Calculated properties

Q: What does optPBE-vdW give for cubic Co1 In1 (space group Pm-3m, no. 221)?
A: The mean density of states in a window of roughly ±0.2 eV centred on EF is 0.706 states/eV per atom, the Fermi-surface average of vF is 3.973 10⁵ m/s, the spin polarization ratio near the Fermi energy is 19.50 % and the largest local magnetic moment (spin contribution) is 0.511 μB.

Task: estimate the r²SCAN result for cubic Co4 Sc1 Ti1 (space group F-43m, no. 216) (remark: without LO-TO splitting).
Answer: highest optical phonon frequency at Γ 350 cm-1

Task: estimate the PET-MAD-S 1.6 (machine-learned potential) result for chalcopyrite CuInSe2 (space group I-42d) (+0.8% uniaxial strain along [110]).
Answer: V/N 24.6 Å^3/atom
In experiments on unstrained CuInSe2 (I-42d), the volume is 24.24 Å³/atom (diffraction).

Q: What does PET-OMAD-S (machine-learned potential) give for SnS2 (space group Fd-3m)?
A: The V/N is 22.9 Å^3/atom.

Task: estimate the HSE result for trigonal Ag2 La1 Sn2 Sr1 (space group P-3m1, no. 164).
Answer: V/N 27.9 Å^3/atom

Task: estimate the rev-vdW-DF2 result for monoclinic Ag1 Br2 Cl2 Cu1 (space group C2, no. 5) (remark: not the ground state; doubtful: it includes the strain energy of another functional's geometry).
Answer: formation energy referenced to the P2/m phases of AgBrCl and CuBrCl 2.139 meV/atom

Q: What does optB86b-vdW give for 1T-NbTe2 (space group P-3m1) (+0.75% uniaxial strain along [11-20])?
A: The mean density of states in a window of roughly ±0.2 eV centred on EF is 0.689 states/eV per atom, the Fermi-surface average of vF is 4.276 10⁵ m/s, the energy relative to the unstrained structure is 0.401 meV/atom and the uniaxial stress σ (positive in tension) is 0.688 GPa.

Q: What does GGA-PBEsol give for tetragonal Ag1 Al6 Ir1 Ti1 (space group P4mm, no. 99)?
A: The V/N is 18.1 Å^3/atom.

Task: estimate the r²SCAN result for MoO3 (space group Pbcm).
Answer: V/N 14.2 Å^3/atom
In the lab, MoO3 (Pnma) shows a volume of 12.69 Å³/atom (diffraction).

Q: What does GGA-PBEsol give for rhombohedral Al4 Ga3 In1 Sb8 (space group R3m, no. 160)?
A: The c44 is 24.90 GPa, the VRH Poisson's ratio is 0.267, the Vickers hardness HV from an empirical formula is 4.280 GPa, the longitudinal wave velocity of the polycrystalline aggregate is 4.249 km/s, the speed of sound (shear waves, polycrystal) is 2.397 km/s and the θD from the mean sound velocity is 256.7 K.

Q: What does r²SCAN give for InGa3P2As2 (space group R3m) (remark: without LO-TO splitting)?
A: The highest optical phonon frequency at Γ is 365 cm-1.

Q: What does optB86b-vdW give for A15 Nb3Sb (+2.4% biaxial strain in the (110) plane)?
A: The mean density of states in a window of roughly ±0.2 eV centred on EF is 0.597 states/eV per atom, the energy relative to the unstrained structure is 18.00 meV/atom and the mean in-plane stress σ∥ (positive = tensile) is 6.450 GPa.

Task: estimate the PBEsol+SOC result for Sr6AlFeO2 (space group Fm-3m).
Answer: mean density of states in a window of roughly ±0.4 eV centred on EF 0.967 states/eV per atom, largest local magnetic moment (spin contribution) 2.732 μB and maximum magnitude of the site-projected orbital moment 0.185 μB

Q: What does r2SCAN+rVV10 give for AuAgF6 (space group R-3) (remark: doubtful: it includes the strain energy of another functional's geometry)?
A: The formation enthalpy is -1.15 eV atom⁻¹.

Task: estimate the SevenNet-l3i5 (machine-learned potential) result for orthorhombic Co3 Pt1 Ru2 V2 (space group Fmmm, no. 69).
Answer: speed of sound (shear waves, polycrystal) 2.723 km/s and θD from the mean sound velocity 391.0 K

Q: What does revPBE0 give for monoclinic AlNbO4 (+2% biaxial strain in the (001) plane)?
A: The calculated band gap Eg is 5.86 eV.